Computed values

SrCaIn2Al2Te8 [P422] | r²SCAN | second-order elastic constant C13 12.79 GPa | second-order elastic constant C33 67.63 GPa | second-order elastic constant C44 13.75 GPa | Poisson's ratio (Voigt–Reuss–Hill average) 0.263 | longitudinal wave speed cL in a polycrystal 3.033 km/s | S-wave velocity of the polycrystalline material 1.720 km/s
Pd4InGa5 [Cm] | r²SCAN | min. Ga–1NN distance 2.523 Å | longest Ga–X distance (X = first-shell neighbor) 3.173 Å
Pt2Ti4Si3Ge [No. 38] | MACE-MPA-0 (machine-learned potential) | lowest zone-centre optic mode frequency (negative when imaginary) 60.48 cm^-1
SnTe2 [No. 205], started as pyrite | rVV10 (remark: doubtful) | DOS near EF (about ±0.4 eV) 0.570 states/eV per atom
Cu2GaAlSe4 [Aem2], +1.2% biaxial strain in the (001) plane | r²SCAN | unit-cell edge length a 8.014 Å | length of lattice vector b 8.030 Å | c 10.96 Å | ρ 5.085 g cm⁻³ | average nearest-neighbor distance 2.390 Å | min. Ga–1NN distance 2.403 Å
CdAg2GeSSe3 [No. 8] | PET-OMAD-S+D3(BJ) (machine-learned potential) | formation energy per atom -0.23 eV per atom
CuC2N3 [No. 63] | rev-vdW-DF2 | calculated band gap 2.13 eV
AgScBaSe3 [No. 11], +1.6% biaxial strain in the (001) plane | r²SCAN | unit-cell edge length a 8.476 Å | length of lattice vector b 4.221 Å | c 9.366 Å | ρ 5.477 g cm⁻³ | average nearest-neighbor distance 2.770 Å | min. Ba–1NN distance 3.295 Å
VGaMn3Se8 [No. 160], +1% biaxial strain in the (0001) plane | MACE-MPA-0 (machine-learned potential) | elastic strain energy 1.127 meV per atom | mean biaxial stress (tension positive) 0.827 GPa
Fe2CrCSn [No. 123] | r2SCAN+SOC | DOS near EF (about ±0.2 eV) 0.663 states/eV per atom | largest single-site spin moment (m_max) 1.757 Bohr magnetons | magnitude of the largest atomic orbital magnetic moment 0.029 Bohr magnetons
TiPt5P [P4/mmm], +2% biaxial strain in the (001) plane | PET-OMat-S (machine-learned potential) | elastic strain energy 10.95 meV per atom | mean biaxial stress (tension positive) 5.530 GPa
C14H12N2S4 [No. 2] | HSE06+D3(BJ) | calculated min. direct gap 1.631 eV
PdBaSb2 [No. 63] | HSE06 | formation energy per atom -0.95 eV per atom
8H-ZnS [P63mc], -2.4% biaxial strain in the (11-20) plane | MACE-MPA-0 (machine-learned potential) | volume 19.7 Å³ per atom; vs expt.: unstrained ZnS (8-layer polytype, P63mc): volume 19.71 Å³/atom (diffraction)
Sc4TeSe5 [C2], +3.6% uniaxial strain along [100] | r²SCAN | volume 25.7 Å³ per atom
NiIrFeNb [No. 47], spins up-up-down | LDA | net magnetization 0.16 μ_B/atom
AuZn5 [Amm2] | GGA-PBEsol | volume 14.5 Å³ per atom
cubic inverse perovskite Ca3GeO, at 4 GPa | r²SCAN | onset energy of strong light absorption (abs. coeff. 10/μm) 1.090 eV | R at 589 nm 33.63 % | refractive index at a wavelength of 589 nm 3.241 | k at 589 nm 1.244 | refractive index at a wavelength of 193 nm 1.134
TiO [No. 189] | GGA-PBEsol | second-order elastic constant C33 435.7 GPa | second-order elastic constant C44 154.9 GPa | Poisson's ratio (Voigt–Reuss–Hill average) 0.247 | longitudinal wave speed cL in a polycrystal 9.034 km/s | S-wave velocity of the polycrystalline material 5.236 km/s | Debye temperature from elastic wave velocities 801.4 K; vs expt.: TiO (phase not stated): Debye temperature 436 K (calorimetric, from heat capacity near 40 K, apparently counted per formula unit rather than per atom)
Pb7STe6 [No. 12] | SevenNet-0 (machine-learned potential) (remark: without LO-TO splitting) | top zone-centre optical mode 149 cm^-1
PbGe3 [No. 122], on the lattice of SnGe3 | LDA | DOS near EF (about ±0.2 eV) 0.075 states/eV per atom
CaCrF6 [R-3] | r2SCAN-L (remark: doubtful: it includes the strain energy of another functional's geometry) | formation energy per atom -3.15 eV per atom
SrAlB2O6 [R-3], on the lattice of SrInB2O6 | r²SCAN | DOS near EF (about ±0.2 eV) 0.452 states/eV per atom
Y4CNS2 [P2/m], -0.8% biaxial strain in the (001) plane | PET-MAD-S 1.6 (machine-learned potential) | elastic strain energy 1.675 meV per atom | mean biaxial stress (tension positive) -1.843 GPa
PbSnPd4Sc4 [No. 128] | GGA-PBEsol | formation energy per atom -0.85 eV per atom
ZnCd3Se2Te2 [No. 160] | LDA (remark: doubtful: the gap is so narrow that the bands may be inverted) | electron effective mass m* 0.05 mₑ
Cl3F [No. 36] | PET-MAD-S 1.6+D3(BJ) (machine-learned potential) | formation energy per atom -0.33 eV per atom
WO3 [Pm-3m] | LDA (remark: doubtful) | hole effective mass (harmonic mean over directions) 1.670 mₑ
ZnMg3CsPAs2 [No. 25], -1.5% biaxial strain in the (010) plane | r2SCAN+rVV10 | onset energy of strong light absorption (abs. coeff. 10/μm) 2.729 eV | R at 589 nm 27.61 % | refractive index at a wavelength of 589 nm 3.207 | k at 589 nm 0.146 | refractive index at a wavelength of 193 nm 1.190 | k at 193 nm 2.129
ReRbO3Cl [No. 11] | PBEsol+SOC | DOS near EF (about ±0.4 eV) 0.279 states/eV per atom | largest single-site spin moment (m_max) 0.205 Bohr magnetons | magnitude of the largest atomic orbital magnetic moment 0.014 Bohr magnetons
BiSnCu [No. 107] | rev-vdW-DF2 | formation energy per atom 0.12 eV per atom
MoW3O12 [No. 107], at 12 GPa | GW (G0W0 from HSE06) | calculated min. direct gap 1.493 eV